Fe3Co2 (space group I4/mmm) by revPBE -> computed Eg 0.00 eV
cubic perovskite PbMoO3 (space group Pm-3m), 2 GPa by DFT (PBEsol) -> N(E) within ~0.2 eV of EF 0.397 states/eV per atom
TiSiC2 (space group R3m) by GW (G0W0@PBE) -> computed direct gap Eg,dir 1.935 eV
In6P5As (space group Pmm2) by DFT (PBE) (remark: doubtful: the gap is so narrow that the bands may be inverted) -> directionally averaged hole effective mass (harmonic mean) 0.058 m0
Er2MnC4 (space group Ibam) by DFT (PBE) -> volume 12.7 A^3/atom
MoReS2Se2 (space group P-6m2) by DFT (r2SCAN) -> net magnetization 0.13 Bohr magnetons per atom
MoSeTe, ultrathin sheet by hybrid DFT (HSE06) (remark: doubtful) -> ionization potential 5.15 eV
Zr3CN2 (space group I4/mmm) by MACE-MPA-0 (machine-learned potential) -> compression modulus 253 GPa
tetragonal WO3 (space group P4/ncc) by PET-OMAD-S (machine-learned potential) -> volume 13.7 A^3/atom; vs measured: volume 13.74 Å³/atom (diffraction)
ordered In0.25Ga0.75Se (space group Cm), +1.5% strain applied along the [100] axis by HSE06@PBE -> computed Eg 1.34 eV
GeScSbTe4 (space group R3m), (0001) in-plane biaxial strain of -1.6% by rev-vdW-DF2 (remark: doubtful) -> N(E) within ~0.2 eV of EF 0.095 states/eV per atom
CdB2ZrO6 (space group R-3), +1% biaxial strain in the (0001) plane by DFT (PBE) -> lattice strain Δd/d0 of the (0001) planes -1.162 %